ilmenite-type LiAsO$_3$, ε$_{biax}$ = +1.6% in the (0001) plane | DFT-r2SCAN | computed band gap E$_g$: 3.86 eV
rock-salt InN (space group Fm$\bar{3}$m, No. 225), at the lattice parameters of ZrN | DFT-PBE | modulus of rigidity (Hill average): 120.5 GPa | VRH Young's modulus: 307.0 GPa | C$_{11}$: 370.3 GPa | C$_{12}$: 153.8 GPa | C$_{44}$: 129.5 GPa
GaYN$_2$ (space group P3m1, No. 156), ε$_{biax}$ = -2.4% in the (0001) plane | PET-OMat-S (machine-learned potential) | average volume per atom: 14.8 Å^3/atom
zinc-blende BP (space group F-43m), +2.4% biaxial strain in the (001) plane | GW (G0W0@PBE) | computed smallest valence-to-conduction band gap at the same k-point: 3.886 eV [experimental value: BP (F-43m): smallest direct gap 4.25 eV (film, photo- and electroreflectance)]
MgZn2O3 (space group C2/m), +0.8% uniaxial strain along [100] | PET-OMat-S (machine-learned potential) | strain energy: 0.362 meV/atom | uniaxial stress (+ tensile, − compressive): 1.490 GPa
Sn$_2$Ni$_2$CuAg$_3$ (space group P$\bar{4}$m2, No. 115), ε$_{biax}$ = +1.6% in the (001) plane | DFT-PBE | electronic density of states near the Fermi level (within about 0.2 eV): 0.430 states/eV per atom
WS$_2$, 2D sheet | PW91 | average in-plane Young's modulus of the sheet: 137.6 N/m
SnMgN$_2$ (space group P3m1, No. 156), ε$_{biax}$ = -1% in the (0001) plane | DFT-PBE | average volume per atom: 14.2 Å^3/atom
LaSi2TaO8 (space group I-4m2) | HSE06@PBE | computed band gap E$_g$: 4.86 eV
rock-salt LaTe | DFT-PBEsol | E$_{form}$: -1.56 eV atom⁻¹ [experimental value: formation enthalpy -279.2 kJ/mol (298 K, Knudsen effusion mass spectrometry)]
ordered Hf$_{0.5}$Zr$_{0.5}$S$_2$, 2D sheet, strained +3% along both in-plane axes | DFT-PBEsol | IP: 6.57 eV
Au2CuSn3 (space group C2/m) | DFT-PBEsol | shortest Cu–neighbor distance in the first coordination shell: 2.678 Å | longest Cu–X distance (X = first-shell neighbor): 2.736 Å
14H-SiC, ε$_{biax}$ = +1% in the (0001) plane | DFT-PBE | cell length a: 3.131 Å | unit-cell edge length c: 35.41 Å | crystallographic density D$_x$: 3.100 g/cm³ | average nearest-neighbour interatomic distance: 1.904 Å | shortest C–neighbor distance in the first coordination shell: 1.902 Å | longest C–X distance (X = first-shell neighbor): 1.914 Å [experimental value: unstrained SiC (P3m1): a = 3.08, c = 35.277 Å (diffraction); unstrained SiC (phase not stated): density 3.2 g/cm³ (fiber)]
HgCd2S2Se (space group P3m1) | DFT-PBE (remark: doubtful: the gap is so narrow that the bands may be inverted) | CBM effective mass: 0.03 mₑ
CdGeCrO$_4$ (space group Pnma, No. 62) | PBE+U | computed E$_{CBM}$ − E$_{VBM}$ over the mesh k-points only (may exceed the true E$_g$, taken as 0 if below 0.1 eV): 0.15 eV
NbTaO$_5$ (space group Pmn2$_1$, No. 31) | DFT (LDA) | average volume per atom: 13.6 Å^3/atom
ordered In$_{0.5}$Ga$_{1.5}$NAs (space group Pm, No. 6), ε$_{biax}$ = +2.25% in the (001) plane | DFT-PBE | electronic density of states near the Fermi level (within about 0.2 eV): 0.100 states/eV per atom
CsNaPb2Br6 (space group P4/mmm), on the lattice of CsNaPb2I6 | DFT-PBE | CBM effective mass: 0.27 mₑ
Ag$_3$Sb (space group Pmm2, No. 25) | optB88-vdW | average volume per atom: 20.8 Å^3/atom [experimental value: volume 18.69 Å³/atom (diffraction)]
Nb$_2$TaHfN$_4$ (space group C2/m, No. 12) | DFT-PBE | cell length a: 10.40 Å | b lattice parameter: 3.143 Å | unit-cell edge length c: 5.487 Å | crystallographic density D$_x$: 11.28 g/cm³ | average nearest-neighbour interatomic distance: 2.188 Å | β angle of the conventional unit cell: 99.30 °
LiInIr4O8 (space group F-43m), +2% biaxial strain in the (001) plane, other dimensions held | DFT-PBE | average nearest-neighbour interatomic distance: 2.114 Å | shortest Li–neighbor distance in the first coordination shell: 2.236 Å | longest Li–X distance (X = first-shell neighbor): 2.236 Å
ordered InP$_{0.5}$As$_{0.5}$ (space group R3m, No. 160) | DFT-PBE | crystallographic density D$_x$: 4.973 g/cm³ | average nearest-neighbour interatomic distance: 2.607 Å | cell length a: 4.294 Å | unit-cell edge length c: 21.05 Å | shortest distance between indium and a neighbouring atom: 2.584 Å
Sb$_4$GaVO$_{10}$ (space group Cm, No. 8), ε$_{biax}$ = -0.8% in the (001) plane | DFT (LDA) (remark: doubtful) | direction-averaged hole mass m$_h$ (harmonic mean): 2.957 mₑ
ordered In$_{0.5}$Al$_{0.5}$P$_{0.5}$As$_{0.5}$ (space group Pmm2, No. 25), pressurized to 1 GPa | HSE06@PBE | computed band gap E$_g$: 1.68 eV